DFT results

Within r2SCAN, scheelite-type europium(II) tungstate is found to have a volume of 14.2 Å³/atom. ScFeCo2 (R-3m) was studied in PBE, where its volume equals 13.6 Å³/atom. YAg2Si2 (I4/mmm) was studied in r2SCAN, where its volume equals 18.4 Å³/atom. Lu6MnTl2 (No. 189) was studied in r2SCAN, where its volume equals 26.0 Å³/atom. Within PBE, Cs3Sr2H7 (I4/mmm) is found to have a volume of 25.3 Å³/atom. Within r2SCAN+rVV10, KGe3AsS5 (No. 1) is found to have a volume of 24.3 Å³/atom. Within r2SCAN, Li2NiCu3Ge2 (P4/nmm) is found to have a volume of 12.1 Å³/atom. Within PBE, Cs2SrSn4 (No. 63) is found to have a volume of 50.3 Å³/atom. Within r2SCAN+U+rVV10, CrVI2Br2 (No. 15) is found to have a volume of 29.5 Å³/atom. Within r2SCAN+U, Mn5O8 (C2/m) is found to have a volume of 10.6 Å³/atom. As measured, it has a volume of 10.42 Å³/atom (diffraction). Within r2SCAN, VMnB (No. 62) is found to have a volume of 9.7 Å³/atom. Within r2SCAN, Co3Pd (P63/mmc) is found to have a volume of 11.9 Å³/atom. wurtzite ZnTe (P63mc) was studied in r2SCAN, where its volume equals 28.6 Å³/atom. In the lab, it shows a volume of 27.59 Å³/atom (diffraction). Within r2SCAN+rVV10, (ClO2)OsF6 (No. 59) is found to have a volume of 14.2 Å³/atom. Within r2SCAN, potassium tin trichloride (No. 62) is found to have a volume of 28.6 Å³/atom. Within PBE, YSc (No. 187) is found to have a volume of 28.7 Å³/atom. Rb4BiSnI3 (No. 164) was studied in r2SCAN+rVV10, where its volume equals 44.5 Å³/atom. Within r2SCAN+U, lithium nickel dioxide (No. 33) is found to have a volume of 10.6 Å³/atom. ReO3-type scandium(III) fluoride was studied in r2SCAN, where its volume equals 16.4 Å³/atom. Experiment gives ScF3 (Pm-3m) a volume of 16.15 Å³/atom (300 K, diffraction). thortveitite-type lutetium disilicate was studied in PBE0, where its volume equals 12.6 Å³/atom. Experiment gives it a volume of 12.51 Å³/atom (293 K, diffraction). Within r2SCAN, NaYPb (No. 216) is found to have a volume of 32.3 Å³/atom. Within r2SCAN, LiMnGe (F-43m) is found to have a volume of 17.9 Å³/atom. AgCrSi2O6 (No. 15) was studied in r2SCAN, where its volume equals 10.9 Å³/atom. VTcCl6 (No. 162) was studied in r2SCAN+U+rVV10, where its volume equals 25.0 Å³/atom.